Compound & Symmetry & System & Method & Remark & Result & observed \\
\hline
CaLaSe$_{2}$ & P4/mmm & - & hybrid DFT (HSE06) & - & formation energy -2.16 eV/atom & - \\
Pt$_{4}$Ag & I4/m & - & DFT (PBEsol) & - & volume 15.3 Å³/atom & - \\
Hf5CuPb3 & P63/mcm & - & HISS & - & density of states within about 0.4 eV of the Fermi level 0.582 states/eV per atom & - \\
A15 V3Au & Pm-3n & - & hybrid DFT (HSE06) & - & density of states within about 0.4 eV of the Fermi level 0.827 states/eV per atom & - \\
La6RhSb2 & P31m & neutral Rh interstitial, 27-atom cell & DFT (r2SCAN) & - & largest shift of a host atom 1.324 Å & - \\
CoPd$_{4}$Al$_{5}$ & P4/mmm & - & MACE-MPA-0 (machine-learned potential) & - & volume 13.8 Å³/atom & - \\
YGaAl2 & P4/mmm & In substituting for Al, 1 in 16 & DFT (r2SCAN) & - & density of states within about 0.4 eV of the Fermi level 0.323 states/eV per atom & - \\
InTaOBr$_{4}$ & P1 & neutral Br vacancy defect (site 1 of 2), 28-atom supercell, referenced to the pure elements & vdW-DF-cx & doubtful: it includes the strain energy of another functional's geometry & formation energy 3.15 eV & - \\
Pt4Ni2GeSi2 & Pm & In substituting for Si (site 2 of 2), 1 in 8 & r2SCAN+rVV10 & - & substitution energy 1.85 eV & - \\
SnS2 & R-3m & sheet, 1 layer & HSE06+D3 & - & electron affinity 4.86 eV & SnS2 (P-3m1): electron affinity = 4.24 eV \\
Ti$_{2}$Pt$_{3}$Cu$_{3}$ & R32 & (10$\bar{1}$0) face, film thickness 8.1 Å & hybrid DFT (HSE06) & doubtful: it includes the strain energy of another functional's geometry & surface energy 1.96 J/m2 & - \\
CoAu$_{2}$AgIn & P3m1 & - & DFT (r2SCAN) & - & magnetic moment 0.40 μB/atom & - \\
Ru$_{5}$Pt$_{4}$ & I4/mmm & (110) face, film thickness 11.5 Å & r2SCAN+SOC & - & work function 5.22 eV & - \\
SrCoRuGe$_{2}$ & I$\bar{4}$m2 & Pt dopant on a Co site, on 1 of 5 sublattice sites & DFT (PBEsol) & - & density of states within about 0.4 eV of the Fermi level 0.489 states/eV per atom & - \\
Sc$_{3}$ZnAl$_{3}$Ge$_{2}$ & P31m & - & hybrid DFT (HSE06) & - & density of states within about 0.4 eV of the Fermi level 0.348 states/eV per atom & - \\
ordered In$_{0.6}$Ga$_{0.4}$P & C2 & - & DFT (r2SCAN) & - & lattice constant a 12.74 Å; lattice constant b 5.728 Å; lattice constant c 9.019 Å & - \\
Ni$_{5}$Ge & Cmmm & (010) face, film thickness 5.2 Å & HISS & doubtful: it includes the strain energy of another functional's geometry & surface energy 1.34 J/m2 & - \\
NbNi3 & P63/mmc & (0001) surface, 6.4 Å film & DFT (r2SCAN) & - & density of states within about 0.2 eV of the Fermi level 0.738 states/eV per atom & - \\
zinc-blende ZnPo & - & (110) face, film thickness 20.0 Å & hybrid DFT (HSE06) & - & mean distance to the nearest neighbour 2.726 Å; distance between the film's outermost nuclei 18.39 Å; shortest distance between two atoms 2.690 Å & - \\
Ag$_{2}$V$_{2}$TiS$_{6}$ & C2/m & - & DFT (PBEsol) & - & computed band gap 0.00 eV & - \\
MgGeP$_{2}$ & Fdd2 & - & DFT (r2SCAN) & - & volume 22.0 Å³/atom & - \\
CuAlSeS & Cc & - & DFT (PBEsol) & - & mean electronic relative permittivity 7.537; long-wavelength refractive index (mean over directions) 2.745 & - \\
orthorhombic BaSi2 & Pnma & Pt substituting for Si (site 2 of 3), 1 in 16 & DFT (r2SCAN) & - & lattice constant a 8.819 Å; lattice constant b 6.768 Å; lattice constant c 11.79 Å; mean distance from the doped site to its 3 nearest neighbours 2.502 Å; change in volume per atom -0.910 % & - \\
ScAlGe & Cmcm & - & DFT (LDA) & doubtful: it includes the strain energy of another functional's geometry & formation energy -0.66 eV/atom & - \\
AuAg$_{8}$ & I4/mmm & (100) face, film thickness 8.6 Å & DFT (r2SCAN) & - & density of states within about 0.2 eV of the Fermi level 0.305 states/eV per atom & - \\
CrP$_{2}$ & C2/m & (100) face, film thickness 10.6 Å & DFT (r2SCAN) & - & mean distance to the nearest neighbour 2.303 Å; distance between the film's outermost nuclei 8.904 Å; shortest distance between two atoms 2.221 Å & - \\
Ti2AlN & R3m & neutral Ti vacancy (site 2 of 2), 28-atom cell & hybrid DFT (HSE06) & - & density of states within about 0.4 eV of the Fermi level 0.330 states/eV per atom & - \\
stannite Cu2CdGeSe4 & I-42m & Rh substituting for Cd, 1 in 5 & r2SCAN+D3(BJ) & - & substitution energy 1.87 eV & - \\
Al6Ti4WMo & Cm & - & PET-MAD-S 1.6 (machine-learned potential) & doubtful: it relaxed to a cell whose proportions differ from the given one's by over 8% & transverse speed of sound in a polycrystal 3.349 km/s; elastic Debye temperature 443.8 K & - \\
Si$_{8}$P$_{7}$N & Cm & - & r2SCAN0 & - & median energy of the optical transitions 5.697 eV & - \\
Sr2LaInTe4 & P2/m & - & DFT (r2SCAN) & - & lattice constant a 8.017 Å; lattice constant b 4.723 Å; lattice constant c 8.311 Å & - \\
Cu2HgSnS4 & I-42m & - & HISS & - & computed widest gap near the Fermi level 1.367 eV; computed gap between filled and empty levels 1.367 eV & band gap = 0.83 eV (powder, UV/Vis/NIR diffuse reflectance) \\